CsPbBrCl2 [P4/mmm] by r2SCAN meta-GGA -> ρ 4.254 g cm⁻³, average distance from each atom to its closest neighbor 3.099 angstrom, unit cell dimension a 5.672 angstrom, lattice parameter c 5.957 angstrom, mean interatomic distance between bromine and its 2 nearest neighbouring atoms 2.978 angstrom, mean interatomic distance between chlorine and its 2 nearest neighbouring atoms 2.836 angstrom
InSn [No. 12] by PET-OMat-S (machine-learned potential) -> V/N 27.9 A^3/atom
beta-InSe, selenium-site sulfur, 1 in 16 by PBE0@PBE -> calculated maximum bandgap in the neighbourhood of the Fermi energy 1.767 eV, calculated energy separation between the highest filled and lowest empty states 1.767 eV; vs measured: undoped InSe (P63/mmc): band gap 1.34 eV (single crystal, 17 K, optical absorption edge)
K2TaNbO6 [No. 123] by DFT (PBEsol) -> calculated maximum bandgap in the neighbourhood of the Fermi energy 1.703 eV, calculated energy separation between the highest filled and lowest empty states 1.703 eV; vs measured: KTa0.5Nb0.5O3 (alloy): band gap 3.6 eV